r2SCAN run on KPrGeSe4 (P21) finished: volume = 30.2 Å³/atom [measured: volume = 29.20 Å³/atom (298 K, diffraction)]
derived from the filling of voids (a learned potential's choice of filling) run on NiInF6 (P312), element: Li finished: capacity on filling it with Li = 91 mAh/g
r2SCAN run on Fe2OCl4 (P21/m) finished: formation energy = -1.17 eV/atom
r2SCAN+D4 run on C7H12N2Cl2 (C2/m) finished: volume = 10.2 Å³/atom
HSEsol run on Tl2AgAuTe4 (I-42m) finished: volume = 30.1 Å³/atom
r2SCAN+U run on LiGe2VO6 (P-1) finished: largest atomic moment = 1.42 μB, magnetisation = 0.00 T, lead of parallel spins over the best other order = -83.5 meV per magnetic atom [measured: LiGe2VO6 (monoclinic pyroxene, antiferromagnetic, P21/c): ordered moment = 1.14 μB (powder, for V, neutron scattering)]
spin-polarised G0W0 from r2SCAN run on rock-salt MnO (Fm-3m) finished: margin from the conduction edge up to the lowest empty d level by G0W0 from r2SCAN = 1.75 eV
r2SCAN run on BC8 Si finished: magnetic moment = 0.00 μB/atom
r2SCAN+U run on Hg2Ni3F15 (P1) finished: formation energy = -1.61 eV/atom
PBE run on CrMn2C2 (Pnma) finished: shear modulus = 168 GPa, Young's modulus = 426 GPa
r2SCAN+rVV10 run on BeCN2 (Cm) finished: formation energy = -0.53 eV/atom
LDA run on NaC6 (P63/mmc), compare: mixture finished: volume in LDA = 10.19 Å³ per atom, formation energy in LDA = -0.002 eV per atom
r2SCAN run on Li2NiCrO4 (Imma) finished: spin polarisation of a current along its best direction = 0.0 %, largest altermagnetic splitting = 0.00 eV, mean altermagnetic splitting = 0.000 eV, lead of the best altermagnetic order over the best other = -18.3 meV per magnetic atom
r2SCAN run on RbFe2Se3 (Cmcm) finished: formation energy = -0.81 eV/atom
r2SCAN run on Na2OsTaO6 (P21/m) finished: largest atomic moment = 1.17 μB, magnetisation = 0.00 T, size of the spin polarisation at Fermi level = 0.0 %, lead of parallel spins over the best other order = -272 meV per magnetic atom
r2SCAN run on Y3Mn3Ga2Si (P-62m) finished: largest atomic moment = 3.90 μB, magnetisation = 0.00 T, size of the spin polarisation at Fermi level = 0.0 %, lead of parallel spins over the best other order = -152 meV per magnetic atom